DFT results

## LaSbRu2O6 [R32]
DFT (PBE) results
density of states within about 0.2 eV of the Fermi level: 0.538 states/eV per atom
spin polarisation near the Fermi level: -65.47 %
largest spin moment on one atom: 0.717 μB

## β-yttrium disilicate [C2/m], [001] axis strained by +1.6%, remaining dimensions unchanged
HSE06@PBE results
theoretical band gap: 6.55 eV

## AlInN2 [P4/mmm], at 3 GPa
MS2 results
volume: 10.6 Å³/atom

## Pb2SiN4 [Cc]
DFT (PBE) results
energy of formation: 0.51 eV/atom

## InAl5As6 [P3m1], +2.4% shear strain between [1-100] and [11-20]
MS2 results
theoretical smallest direct gap: 1.499 eV

## CsCl-type CoTi
DFT (PBE) results
mean Fermi velocity: 3.367 10⁵ m/s
largest spin moment on one atom: 0.908 μB

## NaNdS2 [R-3m], -0.5% biaxial strain parallel to (0001)
DFT (PBE) results
lowest optical phonon at the zone centre (negative if imaginary): 109.9 cm⁻¹

## WRh [P4/mmm]
DFT (PBE) results
density of states within about 0.2 eV of the Fermi level: 0.490 states/eV per atom
mean Fermi velocity: 7.303 10⁵ m/s
shear modulus (Hill average): 156.5 GPa
Young's modulus (Hill average): 398.9 GPa
elastic constant C11: 601.4 GPa
elastic constant C12: 95.96 GPa

## cristobalite-type boron arsenate [I-4], uniaxial [110] strain of +3%
PET-OMAD-S+D3(BJ) (machine-learned potential) results
volume: 11.5 Å³/atom
expt.: unstrained BAsO4 (I-4): volume 11.26 Å³/atom (diffraction)

## Hg7S5Se2 [I-4m2]
PET-MAD-S 1.6+D3(BJ) (machine-learned potential) results
lowest optical phonon at the zone centre (negative if imaginary): 17.04 cm⁻¹

## LiCoF4 [P21/c], uniaxial [100] strain of -2%
DFT (r2SCAN) results
remark: not the ground state
volume: 10.5 Å³/atom
expt.: unstrained LiCoF4 (P21/c): volume 10.61 Å³/atom (diffraction)

## Sr2TiMnO6 [P4/mmm], uniaxial [100] strain of +2%
PET-OMat-S (machine-learned potential) results
remark: not the ground state
volume: 12.1 Å³/atom

## strontium gallium tantalate [P4/mcc]
DFT (r2SCAN) results
remark: doubtful: it includes the strain energy of another functional's geometry
energy of formation: -3.05 eV/atom

## hexagonal boron nitride
hybrid DFT (HSE06) results
theoretical smallest direct gap: 4.825 eV
expt.: BN (hexagonal layered, P63/mmc): smallest direct gap 6.36 eV (film, 300 K, photocurrent excitation spectroscopy)

## CoNiAl2 [P4/mmm], (100) biaxial strain, ε∥ = +2.4%, ε⊥ = 0
EAM (force field) results
remark: without LO-TO splitting
top optical phonon: 328 cm-1

## ordered GaP0.2As0.8 [R3m]
DFT (PBEsol) results
volume: 22.1 Å³/atom

## HfZrC2 [R-3m], -1% biaxial strain in the (0001) plane
PET-MAD-S 1.6 (machine-learned potential) results
energy relative to the unstrained cell: 3.736 meV/atom
mean in-plane stress, positive in tension: -4.715 GPa

## ordered Se1.5S5.5As [P-1], uniaxial [001] strain of -0.8%
PBE+D3(BJ) results
volume: 22.3 Å³/atom

## LaCr2BO6 [R32], +2.25% [1-100]/[0001] shear strain
hybrid DFT (HSE06) results
net moment: 0.00 μB/atom

## PdZnPb2O6 [R3]
DFT (PBE) results
mean electron mass: 1.49 m_e

## Co7GeSi [P3m1]
MACE-MPA-0 (machine-learned potential) results
bulk modulus: 223 GPa

## TiV2NbO8 [Pm], +2% biaxial strain parallel to (010)
DFT (PBEsol) results
lattice constant a: 6.200 Å
lattice constant b: 3.820 Å
lattice constant c: 8.737 Å
density: 2.974 g/cm³
mean distance to the nearest neighbour: 1.861 Å
shortest distance from V to its first shell of neighbours: 1.773 Å

## Ni9Sn2Sb [I4/mmm], uniaxial [100] strain of +3%
DFT (PBE) results
volume: 13.1 Å³/atom

## ordered Ge1.5Si1.5N4 [Imm2], +1.5% biaxial strain parallel to (100)
DFT (LDA) results
theoretical smallest direct gap: 1.942 eV